Calculated properties

PET-OMat-S (machine-learned potential) predicts that Br2ClCuNa2 (space group #156) has a lowest Γ-point phonon frequency excluding acoustic modes (imaginary reported as negative) of -48.38 cm-1.
DFT-PBEsol gives Co7Cu (space group #123) (-1.5% biaxial strain in the (001) plane, other dimensions held) a total magnetic moment per atom of 1.4 Bohr magnetons per atom.
Measurements on unstrained AgMg (Pm-3m) find a band gap of 0 eV (metallic, no gap). PW91 predicts that beta′-AgMg (+3% biaxial strain in the (001) plane, other dimensions held) has a computed band gap of 0.0 eV.
revPBE gives WMoO6 (space group P4mm) a formation energy from the elements of -2.1 eV/atom.
In the lab, MnO (Fm-3m) shows a volume of 10.97 Å³/atom (diffraction). SevenNet-0 (machine-learned potential) gives MnO (space group #166) (remark: doubtful) a mean atomic volume of 11 Å³ per atom.
DFT-PBEsol gives HTaV (space group #8) a formation energy from the elements of -0.2 eV/atom.
In experiments on InTe (tetragonal, I4/mcm), the density is 6.29 g/cm³. PBE+D3(BJ) gives InTe (space group R3m) a volumetric mass density of 5.721 g/cc, a mean nearest-neighbour distance of 2.825 Å, a unit-cell parameter a of 4.324 Å, a lattice parameter c of 26.07 Å and a ⟨dNN⟩ (Te site, 3-fold coordination) of 2.862 Å.
DFT-PBEsol gives AlGa2P2Sb (space group #156) (remark: without LO-TO splitting) a highest optical phonon frequency at Γ of 397 cm-1.
DFT-r2SCAN predicts that CdCu2O4Sn (space group #164) has a unit-cell parameter a of 3.409 Å, a lattice parameter c of 11.54 Å, a volumetric mass density of 6.033 g/cc, a mean nearest-neighbour distance of 1.907 Å, a d_min(Sn–first shell) of 2.204 Å and a maximum first-shell bond length around tin of 2.204 Å.
SCAN gives GePd4Si3 (space group #4) a computed band gap of 0.0 eV.
DFT-PBE gives Ge2ZrTiO6 (space group P4/mmm) a lowest Γ-point phonon frequency excluding acoustic modes (imaginary reported as negative) of -249.7 cm-1.
DFT-PBE predicts that AlN3ScY (space group #156) (+1.5% biaxial strain in the (0001) plane) has a computed band gap of 0.4 eV.
DFT-r2SCAN predicts that NbO6Sr2Ti (space group #123) has a density of states within about 0.2 eV of the Fermi energy of 0.185 states/eV per atom.
LAK gives AlN4Sc2Y (space group #139) (+3% uniaxial strain along [100]) a conduction-band effective mass of 0.33 m₀.
DFT-r2SCAN gives F3MgNa (space group #221) a shear sound speed (polycrystalline) of 4.049 km/s and a θD from elastic constants of 588.5 K.
Experimentally, unstrained TiO2 (rutile, P42/mnm) has a smallest direct gap of 3.2 eV. WC predicts that rutile TiO2 (space group P42/mnm) (+3% biaxial strain in the (100) plane, other dimensions held) has a computed lowest direct bandgap of 1.757 eV.
DFT-PBEsol gives HfSi3C2Ge2 (space group P3m1) a unit-cell parameter a of 3.106 Å, a lattice parameter c of 13.98 Å, a volumetric mass density of 6.140 g/cc and a mean nearest-neighbour distance of 2.126 Å.
In experiments on unstrained O2Si (rutile (stishovite), P42/mnm), the highest zone-centre phonon is 967 cm⁻¹ (Raman scattering). DFT-PBE gives O2Si (space group #141) (-2.4% uniaxial strain along [100]) (remark: without LO-TO splitting) a highest optical phonon frequency at Γ of 973 cm-1.
CHGNet 0.3.0 (machine-learned potential) predicts that gahnite (Al2O4Zn) has a longitudinal wave speed cL in a polycrystal of 7.855 km/s, a shear sound speed (polycrystalline) of 3.925 km/s and a θD from elastic constants of 613.4 K.
PET-OMAD-S+D3(BJ) (machine-learned potential) predicts that Se2Zr (space group #137) has a mean atomic volume of 22 Å³ per atom.
DFT-r2SCAN predicts that CaBe2As2 (space group P-3m1) (+2% uniaxial strain along [0001]) (remark: without LO-TO splitting) has a highest optical phonon frequency at Γ of 462 cm-1.
DFT-PBE predicts that O3SiZn (space group #44) has a computed lowest direct bandgap of 2.693 eV.
PBE+U gives Mg4O13V6 (space group #5) a maximum site-projected spin moment of 2.290 Bohr magnetons.
revPBE predicts that BaCaCu4O4 (space group #119) has a conduction-band effective mass of 0.38 m₀.
HSE06@PBE predicts that PAsO4 (space group Pnma) (-2% biaxial strain in the (100) plane) has a computed band gap of 6.5 eV.
DFT-PBE gives MoWN2 (space group P-3m1) (-3.6% uniaxial strain along [0001], other dimensions held) a density of states within about 0.2 eV of the Fermi energy of 0.411 states/eV per atom, an average vF of 7.505 10⁵ m/s, an E_strained − E_unstrained of 33.51 meV/atom and a stress along the uniaxial loading direction (positive for tension) of -30.52 GPa.
DFT (LDA) gives GaBPAs (space group P3m1) (-0.8% biaxial strain in the (0001) plane) a mean atomic volume of 16 Å³ per atom.
bond-order (force field) predicts that zinc-blende GaAs (space group F-43m) (+1.5% biaxial strain in the (110) plane, other dimensions held) has an E_strained − E_unstrained of 5.568 meV/atom and a mean biaxial stress (tension positive) of 2.541 GPa.
PET-OMat-S (machine-learned potential) gives MoS8Sn3 (space group #166) (remark: not the ground state; without LO-TO splitting) a highest optical phonon frequency at Γ of 300 cm-1.
SevenNet-0 (machine-learned potential) predicts that HNNb (space group #31) has a formation energy from the elements of -0.5 eV/atom.
In experiments on Al2O5Si (Pnma), the band gap is 9.1 eV (single crystal, XPS valence edge plus core-level electron energy loss onset). HSE06@PBE predicts that Al2O5Si (space group #15) has a computed lowest direct bandgap of 7.940 eV.
Experimentally, unstrained BaO3Ti (phase not stated) has a density of 6.02 g/cm³ (with 0.45 wt% Fe2O3). DFT-r2SCAN predicts that BaO3Ti (space group #87) (-2% biaxial strain in the (001) plane) has a unit-cell parameter a of 12.35 Å, a lattice parameter c of 3.903 Å, a volumetric mass density of 5.205 g/cc, a mean nearest-neighbour distance of 1.975 Å, a d_min(O–first shell) of 1.800 Å and a maximum first-shell bond length around oxygen of 2.005 Å.